DFT results

- La2SnSe4 in C2/m: r2SCAN density 5.150 g/cm³, mean distance to the nearest neighbour 2.967 Å, lattice constant a 15.37 Å, lattice constant b 4.368 Å, lattice constant c 7.701 Å, β of the conventional cell 117.3 °
- tetragonal zircon BiVO4 in I4_1/amd: r2SCAN density 6.262 g/cm³, mean distance to the nearest neighbour 1.825 Å, lattice constant a 7.303 Å, lattice constant c 6.441 Å, mean distance from the Bi site to its 8 nearest neighbours 2.448 Å; vs measured: density = 6.25 g/cm³ (dreyerite, X-ray), a = 7.303, c = 6.458 Å (dreyerite, zircon type)
- Sn2AsPS6 in R3: r2SCAN+rVV10 density 3.576 g/cm³, mean distance to the nearest neighbour 2.260 Å, lattice constant a 6.646 Å, lattice constant c 19.51 Å, mean distance from P to its 4 nearest neighbours 2.100 Å, mean distance from As to its 4 nearest neighbours 2.217 Å
- Al2SSe2 in C2/m: r2SCAN density 3.971 g/cm³, mean distance to the nearest neighbour 2.422 Å, lattice constant a 6.225 Å, lattice constant b 11.02 Å, lattice constant c 6.240 Å, β of the conventional cell 107.7 °
- MgHgZnS3 in Cm: r2SCAN density 4.739 g/cm³, mean distance to the nearest neighbour 2.390 Å, lattice constant a 13.25 Å, lattice constant b 3.983 Å, lattice constant c 5.673 Å, β of the conventional cell 115.2 °
- TaTi3C2Si2 in Pmm2: r2SCAN density 6.084 g/cm³, mean distance to the nearest neighbour 2.277 Å, lattice constant a 3.001 Å, lattice constant b 5.693 Å, lattice constant c 6.465 Å, mean distance from the Ta site to its 2 nearest neighbours 2.165 Å
- Ti3AuN in Pm-3m, (001) in-plane biaxial strain of +1%: r2SCAN density 8.368 g/cm³, mean distance to the nearest neighbour 2.227 Å, shortest distance from N to its first shell of neighbours 2.035 Å, longest distance from N to its first shell of neighbours 2.079 Å, strain normal to the (001) plane -1.122 %
- V8Ni3Pd in C2/m: r2SCAN density 7.613 g/cm³, mean distance to the nearest neighbour 2.510 Å, lattice constant a 7.795 Å, lattice constant b 6.512 Å, lattice constant c 6.243 Å, β of the conventional cell 108.2 °
- AlScIn2N4 in R-3m: r2SCAN density 6.579 g/cm³, mean distance to the nearest neighbour 2.211 Å, lattice constant a 3.174 Å, lattice constant c 31.04 Å, mean distance from the Al site to its 6 nearest neighbours 2.136 Å
- Ca2PN3 in Cmc2_1: r2SCAN density 3.073 g/cm³, mean distance to the nearest neighbour 1.883 Å, lattice constant a 10.84 Å, lattice constant b 6.146 Å, lattice constant c 4.971 Å, mean distance from the Ca site to its 4 nearest neighbours 2.417 Å
- Cu2HgSnSe2Te2 in Fmm2: r2SCAN density 6.501 g/cm³, mean distance to the nearest neighbour 2.533 Å, lattice constant a 8.578 Å, lattice constant b 8.600 Å, lattice constant c 11.90 Å, mean distance from Cu to its 4 nearest neighbours 2.505 Å
- HfNb2Ru3N6 in P312: PBEsol density 10.19 g/cm³, mean distance to the nearest neighbour 2.175 Å, lattice constant a 5.018 Å, lattice constant c 5.613 Å, mean distance from the Ru site to its 6 nearest neighbours 2.187 Å
- Li5CuO2Te in P4/mmm: r2SCAN density 3.291 g/cm³, mean distance to the nearest neighbour 2.059 Å, lattice constant a 4.034 Å, lattice constant c 7.996 Å, mean distance from the Li site to its 2 nearest neighbours 2.065 Å
- Mg3CdO4 in C2/m: r2SCAN density 5.019 g/cm³, mean distance to the nearest neighbour 2.108 Å, lattice constant a 10.22 Å, lattice constant b 3.059 Å, lattice constant c 5.359 Å, β of the conventional cell 100.1 °
- YAgS2 in C2: r2SCAN density 4.874 g/cm³, mean distance to the nearest neighbour 2.650 Å, lattice constant a 6.835 Å, lattice constant b 4.068 Å, lattice constant c 6.509 Å, β of the conventional cell 100.7 °
- CoNiW2As4 in P-3m1: r2SCAN density 10.86 g/cm³, mean distance to the nearest neighbour 2.421 Å, lattice constant a 3.456 Å, lattice constant c 11.60 Å, mean distance from the As site to its 6 nearest neighbours 2.470 Å
- SnGeC4 in P3m1: PBEsol density 6.119 g/cm³, mean distance to the nearest neighbour 1.806 Å, lattice constant a 2.777 Å, lattice constant c 19.45 Å, mean distance from the C site to its 4 nearest neighbours 1.784 Å
- NbPt2 in Immm: r2SCAN density 16.90 g/cm³, mean distance to the nearest neighbour 2.802 Å, lattice constant a 2.807 Å, lattice constant b 3.970 Å, lattice constant c 8.518 Å, mean distance from the Pt site to its 12 nearest neighbours 2.820 Å; vs measured: a = 2.801, b = 3.951, c = 8.459 Å (diffraction, on the paper's own axes)
- CsKNaSb in P-3m1: HSE06 density 3.119 g/cm³, mean distance to the nearest neighbour 3.532 Å, lattice constant a 5.698 Å, mean distance from the Sb site to its 3 nearest neighbours 3.292 Å
- ScC2 in P6/mmm: PBEsol density 4.675 g/cm³, mean distance to the nearest neighbour 1.878 Å, lattice constant a 2.758 Å, lattice constant c 3.719 Å, mean distance from the C site to its 3 nearest neighbours 1.592 Å
- Ga4Sn3GeSe4 in Cm: rVV10 density 4.929 g/cm³, mean distance to the nearest neighbour 2.590 Å, lattice constant a 23.26 Å, lattice constant b 4.134 Å, lattice constant c 7.210 Å, β of the conventional cell 95.81 °
- Rh6CuNiAl4 in I4/mmm: r2SCAN density 9.024 g/cm³, mean distance to the nearest neighbour 2.546 Å, lattice constant a 4.197 Å, lattice constant c 17.71 Å, mean distance from Cu to its 14 nearest neighbours 2.729 Å, mean distance from Ni to its 14 nearest neighbours 2.732 Å
- MgZrRu4 in F-43m, +3% biaxial strain in the (001) plane: r2SCAN density 8.862 g/cm³, mean distance to the nearest neighbour 2.669 Å, shortest distance from Mg to its first shell of neighbours 2.913 Å, longest distance from Mg to its first shell of neighbours 3.166 Å, strain normal to the (001) plane -4.265 %
- LiGaS2 in I-42d: HSE06 density 2.917 g/cm³, mean distance to the nearest neighbour 2.322 Å, lattice constant a 5.574 Å, lattice constant c 10.32 Å, mean distance from the Li site to its 4 nearest neighbours 2.428 Å; vs measured: LiGaS2 (Pna21): density = 2.94 g/cm³ (calculated X-ray density)
- Al3GaO4 in P1: r2SCAN density 3.013 g/cm³, mean distance to the nearest neighbour 1.805 Å, lattice constant a 5.004 Å, lattice constant b 5.006 Å, lattice constant c 5.650 Å, mean distance from Ga to its 3 nearest neighbours 1.938 Å
- FePtRhGe in F-43m: PBEsol density 12.87 g/cm³, mean distance to the nearest neighbour 2.614 Å, lattice constant a 6.037 Å, mean distance from the Pt site to its 8 nearest neighbours 2.614 Å
- Y2GaC in R-3m: r2SCAN density 5.065 g/cm³, mean distance to the nearest neighbour 2.663 Å, lattice constant a 3.594 Å, lattice constant c 22.82 Å, mean distance from the Ga site to its 12 nearest neighbours 3.399 Å
- Lu2MnNi3Ge4 in C222: PBEsol density 9.515 g/cm³, mean distance to the nearest neighbour 2.454 Å, lattice constant a 5.555 Å, lattice constant b 9.853 Å, lattice constant c 5.557 Å, mean distance from Mn to its 4 nearest neighbours 2.305 Å
- Mg2V2O7 in C2/m: r2SCAN density 3.299 g/cm³, mean distance to the nearest neighbour 1.778 Å, lattice constant a 6.333 Å, lattice constant b 8.622 Å, lattice constant c 4.950 Å, β of the conventional cell 102.2 °; vs measured: Mg2V2O7 (triclinic, P-1): density = 3.1 g/cm³
- MgCd4Te2S3 in Cm: r2SCAN density 4.809 g/cm³, mean distance to the nearest neighbour 2.574 Å, lattice constant a 22.42 Å, lattice constant b 4.337 Å, lattice constant c 6.088 Å, β of the conventional cell 105.7 °
- Cu4Zn2Si2Se7S in Pm: HSE06 density 5.041 g/cm³, mean distance to the nearest neighbour 2.305 Å, lattice constant a 6.421 Å, lattice constant b 7.735 Å, lattice constant c 6.804 Å, β of the conventional cell 90.01 °
- LaVO4 in P4/nbm, at 1.5 gigapascals: r2SCAN density 5.313 g/cm³, mean distance to the nearest neighbour 1.854 Å, shortest distance from V to another atom 1.722 Å